Computed values

compound; space group; case; method; calculated Eg [eV]; measured
rhombohedral Al4C3; R-3m; -1% uniaxial strain along [1-100]; HSE06; 2.06; unstrained Al4C3 (R-3m): band gap = 2.3 eV (single crystal, optical absorption)
monoclinic ordered Cu2Sn0.5Si0.5S3; #8; -; GW (G0W0@PBEsol); 0.93; Cu2Sn0.5Si0.5S3 (alloy, Cc): band gap = 1.4 eV
monoclinic Mg4VPAs6; #8; -; HSE06; 0.56; -
cubic ZrAuAl; #216; biaxial ε∥ = +2%, (001) plane; r2SCAN; 0.60; -